First-principles data

Nb2CN in P4/mmm (+4.5% shear strain between [001] and [110]) was studied in r²SCAN, where its calculated electronic band gap equals 0.00 eV.
Within GGA-PBEsol, a 2D sheet of AlBSb2 is found to have a calculated electronic band gap of 0.68 eV.
Within r²SCAN, Cd3Pb5O8 in No. 44 is found to have a calculated electronic band gap of 1.71 eV.
Within optB88-vdW, Pd2Au in No. 63 (pressurized to 4 GPa) is found to have a calculated electronic band gap of 0.00 eV.
Within PBE0@PBE, CdZnSiTe4 in No. 40 is found to have a calculated electronic band gap of 2.68 eV.
Within GGA-PBEsol, BaSrZr2O6 in No. 44 ((010) biaxial strain, ε∥ = -3%, ε⊥ = 0) is found to have a calculated electronic band gap of 3.68 eV.
orthorhombic barium titanate was studied in PBEsol0, where its calculated electronic band gap equals 4.27 eV. Measurements on BaTiO3 (perovskite) find a band gap of 3.2 eV (approximate, undoped).
Within PBE+D4, GaAl2Sb2As in P3m1 is found to have a calculated electronic band gap of 0.00 eV.
Within WC, MnSe2O6 in No. 14 (+1.5% strain applied along the [001] axis) is found to have a calculated electronic band gap of 1.28 eV.
Zn3P2 (zinc phosphide) in No. 206 was studied in HSE06@PBE, where its calculated electronic band gap equals 1.00 eV. As measured, Zn3P2 (P42/nmc) has a band gap of 1.5 eV.
Ba2ZrTiO6 in No. 225 was studied in LDA, where its calculated electronic band gap equals 2.32 eV. In experiments on Ba2ZrTiO6 (alloy, Pm-3m), the band gap is 3.3 eV (diffuse reflectance).
ordered AgCl0.6I0.4 in No. 71 ((001) biaxial strain, ε∥ = +3%, ε⊥ = 0) was studied in HSE06@PBE, where its calculated electronic band gap equals 1.85 eV.
Within GGA-PBEsol, Ga2AlN3 in No. 186 is found to have a calculated electronic band gap of 2.48 eV. As measured, Ga2AlN3 (alloy, P63mc) has a band gap of 4.09 eV (film, photoluminescence peak).
A 2D sheet of WPtS4 was studied in PBE+SOC, where its calculated electronic band gap equals 0.00 eV.
Ta2MoLi in No. 225 (in the unit cell of Ta2MoZn) was studied in GGA-PBE, where its calculated electronic band gap equals 0.00 eV.
MoSi2C3 in P3m1 (+0.5% biaxial strain in the (0001) plane) was studied in GGA-PBEsol, where its calculated electronic band gap equals 0.00 eV.
SrHfO3 (strontium hafnate) in No. 74 was studied in GLLB-SC, where its calculated electronic band gap equals 7.16 eV. In the lab, SrHfO3 (cubic perovskite, Pm-3m) shows a band gap of 6.1 eV.
Within GW (G₀W₀@PBEsol), Li2TaNbO6 in No. 38 (biaxially strained by +4.5% in the (100) plane) is found to have a calculated electronic band gap of 5.85 eV.
In2GaAlP4 in No. 160 (in the unit cell of In2GaAlAs4) was studied in r²SCANh, where its calculated electronic band gap equals 1.30 eV. When unstrained Al0.25Ga0.25In0.5P (alloy, F-43m) is measured, the band gap is 2.25 eV (disordered alloy, at direct-indirect crossover composition).
Within RPBE, BaIn2 in No. 129 is found to have a calculated electronic band gap of 0.00 eV.
Within GGA-PBEsol, ordered Hf0.25Ti0.75O2 in No. 21 is found to have a calculated electronic band gap of 2.28 eV.
ScCdInO4 in No. 74 (+1.5% strain applied along the [100] axis) was studied in r²SCAN, where its calculated electronic band gap equals 2.30 eV.
Within PBE0, TiSiC2 in P63mc (+1.5% uniaxial strain along [0001]) is found to have a calculated electronic band gap of 2.69 eV.
BC2N in P2221 (+1% uniaxial strain along [001]) was studied in mBJ, where its calculated electronic band gap equals 3.39 eV. Measurements on unstrained BC2N (phase not stated) find a band gap of 2.0 eV.